DFT results

Calculations on tetragonal SnSiTe [No. 129] ((001) in-plane biaxial strain of +0.8%) with GGA-PBEsol yield a DOS near EF (about ±0.2 eV) of 0.417 states/eV per atom.
With WC, we obtain for MnP-type platinum monogermanide a DOS near EF (about ±0.2 eV) of 0.245 states/eV per atom.
Calculations on rhombohedral FePt (iron platinum) [No. 166] with GGA-PBEsol yield a DOS near EF (about ±0.2 eV) of 0.836 states/eV per atom, a Fermi-surface average of vF of 4.118 10⁵ m/s, a spin polarization near the Fermi level of -54.90 % and a maximum site-projected spin moment of 2.936 μB. As measured, FePt (CuAuI type, P4/mmm) has an ordered moment of 2.8 μB (for Fe, 300 K, ordered, moment parallel to c, neutron diffraction).
With RPBE, we obtain for tetragonal Ba2ZrTaO6 [No. 123] (under uniaxial strain of +1% in the [100] direction) a DOS near EF (about ±0.2 eV) of 0.201 states/eV per atom.
Calculations on wüstite (iron(II) oxide) (ε_biax = +2.4% in the (111) plane, all other strains zero) with WC yield a DOS near EF (about ±0.2 eV) of 0.666 states/eV per atom, a Fermi-surface average of vF of 2.929 10⁵ m/s, a spin polarization near the Fermi level of -98.61 % and a maximum site-projected spin moment of 3.579 μB. When FeO (Fm-3m) is measured, the ordered moment is 4.03 μB (for Fe, for the composition Fe₀.₉₉O, at 8 K, by neutron diffraction, on a powder).
Calculations on hexagonal WReS4 [No. 187] (constrained to the WReSe4 lattice) with rev-vdW-DF2 yield a DOS near EF (about ±0.2 eV) of 0.432 states/eV per atom.
Calculations on hcp rhenium ((11-20) in-plane biaxial strain of +3%) with LDA yield a DOS near EF (about ±0.2 eV) of 0.813 states/eV per atom, a strain energy of 55.12 meV per atom and a ⟨σ∥⟩ (tension positive) of 20.30 GPa.
With GGA-PBE, we obtain for trigonal Nb2N (diniobium nitride) [No. 162] (constrained to the V2N lattice) a DOS near EF (about ±0.2 eV) of 0.302 states/eV per atom.
With GGA-PBE, we obtain for inverse perovskite Sc3AlN a DOS near EF (about ±0.2 eV) of 0.447 states/eV per atom.
With GGA-PBEsol, we obtain for rhombohedral NiAl3 (nickel trialuminide) [No. 166] a DOS near EF (about ±0.2 eV) of 0.283 states/eV per atom and a Fermi-surface average of vF of 7.154 10⁵ m/s.
Calculations on monoclinic PtPdNi2Ge4 [No. 6] (under uniaxial strain of -2.4% in the [010] direction) with GGA-PBEsol yield a DOS near EF (about ±0.2 eV) of 0.326 states/eV per atom and a stress along the uniaxial loading direction (positive for tension) of -2.157 GPa.
With SCAN, we obtain for SnTiC2 [R-3m] (-3.6% biaxial strain in the (0001) plane) a DOS near EF (about ±0.2 eV) of 0.194 states/eV per atom and a Fermi-surface average of vF of 5.346 10⁵ m/s.